PET-OMAD-S (machine-learned potential) run on TaRu5Si4 [P4/mmm] finished: bulk elastic modulus = 248 GPa
PET-OMat-S (machine-learned potential) run on In6Ga4AsP5Sb4 [C2] finished: bulk elastic modulus = 50 GPa
PBEsol run on Pd6Au5In [Immm] finished: bulk elastic modulus = 180 GPa
r²SCAN run on Cu9Al2In [Immm] finished: bulk elastic modulus = 142 GPa
PET-OMAD-S (machine-learned potential) run on SnGe3C [Cm] finished: bulk elastic modulus = 82 GPa
r²SCAN run on Y9Zn2Ga [Cmmm] finished: bulk elastic modulus = 47 GPa
PBEsol run on VRu4Ge3 [I4/mmm] finished: bulk elastic modulus = 248 GPa
r²SCAN run on Cs3K3TeS2Se3 [R3] finished: bulk elastic modulus = 15 GPa
HSE06 run on NaLiMgTe2 [Cm] finished: bulk elastic modulus = 24 GPa
MEAM (force field) run on Ca4Mg3 [R-3] finished: bulk elastic modulus = 29 GPa
PET-MAD-S 1.6+D3(BJ) (machine-learned potential) run on Al4Se3SCl4 [P3m1] finished: bulk elastic modulus = 27 GPa
PBEsol run on La2Pd6B [R-3m] finished: bulk elastic modulus = 136 GPa
PBEsol run on Mg4NiCu2 [R-3m] finished: bulk elastic modulus = 66 GPa
MACE-MPA-0 (machine-learned potential) run on La3YPtCu3 [Pmm2] finished: bulk elastic modulus = 50 GPa
WC run on NaMg2AlSe2S2 [Fmm2] finished: bulk elastic modulus = 36 GPa
EAM (force field) run on Ti3MoCu2 [P4/mmm] (remark: doubtful: it relaxed to a cell whose proportions differ from the given one's by over 8%) finished: bulk elastic modulus = 127 GPa
vdW-DF2 run on Ca2ZrPbO6 [R3] finished: bulk elastic modulus = 110 GPa
PBEsol run on Ga2TeS5 [P1] finished: bulk elastic modulus = 20 GPa
MACE-MPA-0 (machine-learned potential) run on LaLuO3 [R-3] finished: bulk elastic modulus = 122 GPa
PBEsol run on Y6AuSe5 [C2/m] finished: bulk elastic modulus = 81 GPa
vdW-DF-cx run on delta-TiN finished: bulk elastic modulus = 296 GPa; vs experimental value: bulk modulus = 292 GPa
PET-MAD-S 1.6+D3(BJ) (machine-learned potential) run on ilmenite-type MgTiO3 finished: bulk elastic modulus = 174 GPa; vs experimental value: bulk modulus = 161 GPa (single crystal, high-pressure single-crystal X-ray diffraction)
PET-OMat-S (machine-learned potential) run on TaNb2MoW12 [Fmmm] finished: bulk elastic modulus = 269 GPa
SevenNet-l3i5 (machine-learned potential) run on ZrSiGe [Pm] finished: bulk elastic modulus = 116 GPa
PET-OMat-S (machine-learned potential) run on Mo10B4AsP [I422] finished: bulk elastic modulus = 257 GPa
PBEsol run on AgAuSn2Sb2 [P-4m2] finished: bulk elastic modulus = 71 GPa
SevenNet-l3i5 (machine-learned potential) run on AlSiO3 [P-31m] finished: bulk elastic modulus = 120 GPa
PET-OMat-S+D3(BJ) (machine-learned potential) run on MgCdZn3Te5 [R3m] finished: bulk elastic modulus = 43 GPa
r²SCAN run on Ca6AlFeO2 [Fm-3m] finished: bulk elastic modulus = 53 GPa
MACE-MPA-0 (machine-learned potential) run on Sr2TaNO3 [Cmcm] finished: bulk elastic modulus = 120 GPa
PET-MAD-S 1.6 (machine-learned potential) run on SrCaMgAsSb [Cmc21] finished: bulk elastic modulus = 39 GPa
PET-MAD-S 1.6 (machine-learned potential) run on Sc3In2Ga2N7 [R3m] finished: bulk elastic modulus = 214 GPa